Q: What does r2SCAN give for ordered Cs0.5Li0.5S in Imm2 (remark: doubtful: it relaxed to a cell whose proportions differ from the given one's by over 8%)?
A: The hole mass (harmonic mean over directions) is 1.294 m_e.

Task: estimate the LDA result for GaGeP in P3m1.
Answer: volume 20.8 Å³ per atom

Experimentally, unstrained MgGeO3 (phase not stated) has a refractive index of 1.755 (at 589 nm, middle principal value).
Q: What does PBEsol give for post-perovskite MgGeO3 in Cmcm (-0.5% biaxial strain in the (100) plane)?
A: The lowest optical phonon at the zone centre (negative if imaginary) is 121.6 cm⁻¹, the mean electronic relative permittivity is 4.008 and the long-wavelength refractive index (mean over directions) is 2.002.

Task: estimate the HSE12s result for WAs2 in P6_3/mmc.
Answer: elastic constant C44 73.35 GPa, Poisson's ratio (Hill average) 0.291, longitudinal speed of sound in a polycrystal 4.712 km/s, transverse speed of sound in a polycrystal 2.558 km/s and elastic Debye temperature 319.5 K

In the lab, Fe3Ge (Pm-3m) shows an ordered moment of 2.2 μB (for Fe, by magnetisation measurements).
Q: What does PBEsol give for L12 Fe3Ge?
A: The density of states within about 0.4 eV of the Fermi level is 0.924 states/eV per atom, the spin polarisation near the Fermi level is -52.07 % and the largest spin moment on one atom is 2.142 μB.

Task: estimate the PET-OMat-S (machine-learned potential) result for EuC2 in I4/mmm ((001) in-plane biaxial strain of +2%).
Answer: energy relative to the unstrained cell 6.026 meV/atom and mean in-plane stress, positive in tension 2.774 GPa

Q: What does r2SCAN give for CaCu in Cmcm (remark: without LO-TO splitting)?
A: The highest zone-center phonon frequency is 200 cm⁻¹.

Q: What does PBEsol give for Hf2Mo2C3 in I4/mmm?
A: The lowest optical phonon at the zone centre (negative if imaginary) is 140.5 cm⁻¹, the resistivity from phonons at 300 K (in the basal plane) is 41.42 μΩ cm, the resistivity from phonons at 300 K (along c) is 21.02 μΩ cm, the electron-phonon coupling constant λ is 0.632 and the electrons' mean free path at 300 K is 4.167 nm.